First-principles data

When a (010)-oriented HfTiSiGe surface (Pm) (d_slab = 5.5 Å) is calculated with DFT (PBEsol), the work function is 4.01 eV. We ran DFT (PBEsol) on a (100)-oriented Ba2Ca5 surface (C2/m) (d_slab = 6.6 Å) and found that its work function is 2.73 eV. When HfTaTe4 (P2/m) is calculated with DFT (PBEsol), the density of states within about 0.2 eV of the Fermi level is 0.489 states/eV per atom. We ran optB88-vdW on P replacing Si (P_Si) (next to 4 Ge) in Si2CGe (Pmm2) (doped with 12.5% phosphorus) and found that its density of states within about 0.4 eV of the Fermi level is 0.207 states/eV per atom. When a free-standing 2D crystal of AgSbBr4 (P2/m) (1 monolayer) is calculated with PBE+D3(BJ), the mean electron mass is 0.44 m_e. We ran DFT-LDA on a free-standing 2D crystal of AuInSe2 (R3m) (1 monolayer) (remark: doubtful: it includes the strain energy of another functional's geometry) and found that its energy of formation is -0.14 eV/atom. We ran GFN1-xTB (tight binding) on Si3C (P-4m2) and found that its volume is 16.0 Å³/atom. We ran DFT (PBE) on Fe replacing Nb (Fe_Nb) in NbWS4 (P-6m2) (1 out of 4) (remark: doubtful: it includes the strain energy of another functional's geometry) and found that its substitution energy is 1.70 eV. We ran DFT (PBEsol) on Zn3Al2SnO8 (Cm) and found that its calculated widest gap near the Fermi level is 1.685 eV and its calculated gap between filled and empty levels is 1.685 eV. We ran DFT (PBEsol) on Ge31P (I-43m) and found that its density of states within about 0.4 eV of the Fermi level is 0.198 states/eV per atom. We ran DFT-LDA on a free-standing 2D crystal of Tl3As5O9 (P31m) (1 monolayer) (remark: doubtful) and found that its ionization energy is 7.52 eV. We ran DFT (PBE) on AlB3As4 (P-43m) and found that its density is 4.569 g/cm³, its mean distance to the nearest neighbour is 2.176 Å, its lattice constant a is 5.072 Å, its mean distance from B to its 4 nearest neighbours is 2.153 Å and its mean distance from Al to its 4 nearest neighbours is 2.340 Å. We ran HSE06@PBE on a (11-20)-oriented CsAsF6 surface (R-3) (d_slab = 7.4 Å) and found that its ionization energy is 11.08 eV. When Ti6CN5 (Cmmm) is calculated with r2SCAN meta-GGA, the density of states within about 0.4 eV of the Fermi level is 0.381 states/eV per atom. When a neutral native In interstitial (In_i) in InAs (32-atom simulation cell, As-rich chemical potentials) is calculated with optB88-vdW (remark: doubtful: it includes the strain energy of another functional's geometry), the defect formation energy is 3.94 eV. We ran SevenNet-l3i5 (machine-learned potential) on Mg2SiGeO6 (Cm) and found that its elastic Debye temperature is 639.9 K. When neutral H in an interstitial position (H_i) in ScCo2 (Fd-3m) (24-atom simulation cell, Co-rich chemical potentials) is calculated with PET-OMat-S (machine-learned potential), the defect formation energy is 0.09 eV. Experimentally, TiO2 (rutile, P42/mnm) has an electron affinity of 3.9 eV (approximate). We ran DFT (PBE) on the (110) surface of rutile TiO2 (P42/mnm) (13.1 Å film) and found that its electron affinity is 5.26 eV. We ran DFT (PBEsol) on a (110)-oriented CoNiCu2 surface (Pmmm) (d_slab = 4.1 Å) and found that its work function is 5.02 eV. We ran DFT (PBE) on a (0001)-oriented Mn3Ir surface (P6_3/mmc) (d_slab = 4.0 Å) (remark: doubtful) and found that its density of states within about 0.2 eV of the Fermi level is 1.081 states/eV per atom. We ran optB88-vdW on MgSiAsP (I2_12_12_1) and found that its energy of formation is -0.41 eV/atom. When the (100) surface of LaAgOS (P4/nmm) (8.2 Å film) is calculated with r2SCAN meta-GGA, the calculated band gap is 1.58 eV. When Ti5Co (R-3m) is calculated with DFT (PBE), the density is 5.150 g/cm³, the mean distance to the nearest neighbour is 2.535 Å, the lattice constant a is 5.453 Å, the lattice constant c is 11.21 Å, the mean distance from Ti to its 12 nearest neighbours is 2.881 Å and the mean distance from Co to its 12 nearest neighbours is 2.816 Å. When O substituting for F (site 3 of 3) in CdMg3F8 (C2/m) (12.5% O) is calculated with RPBE+D3, the net spin moment of the cell is 1 μB and the largest spin moment on one atom is 0.520 μB. When a neutral Al vacancy defect (Vac_Al) (next to 3 As and 1 P) in Al3PAs2 (Imm2) (simulation box of 54 atoms) is calculated with r2SCAN meta-GGA (remark: doubtful: the moment doesn't fit the electron count, so bands are partly filled on this k-mesh), the net spin moment of the cell is 1.25 μB and the largest spin moment on one atom is 0.193 μB. When a (11-20)-oriented Ti4CN3 surface (R-3m) (d_slab = 6.0 Å) is calculated with DFT (PBEsol), the work function is 3.62 eV. We ran DFT (PBEsol) on Hf3ZrC2Si2 (Pm) and found that its density of states within about 0.4 eV of the Fermi level is 0.283 states/eV per atom. When SnPtSe4 (P2/m) is calculated with r2SCAN+rVV10, the energy of formation is -0.46 eV/atom. We ran TPSS on a (110)-oriented ordered Ge0.4Si0.6 surface (C2/m) (7.7 Å film with H-terminated surfaces) and found that its ionization energy is 4.88 eV. We ran HSE06+D3(BJ) on Cu replacing Mg (Cu_Mg) in a sheet of MgI2 (1 out of 12) and found that its electron affinity is 5.79 eV. We ran GFN1-xTB (tight binding) on ordered Si0.625Ge0.375 (P-43m) and found that its highest zone-centre vibration of the computed cell is 411.8 cm⁻¹ and its energy of mixing from Ge and Si in the Fd-3m structure is -68.48 meV/atom. Experiment gives undoped Sb2SeTe2 (alloy, R-3m) a band gap of 0.24 eV (300 K, infrared transmission). We ran HSE06@PBE on a neutral Te vacancy defect (Vac_Te) (site 2 of 4) in Sb2SeTe2 (P1) (simulation box of 30 atoms) and found that its calculated widest gap near the Fermi level is 0.534 eV and its calculated gap between filled and empty levels is 0.534 eV.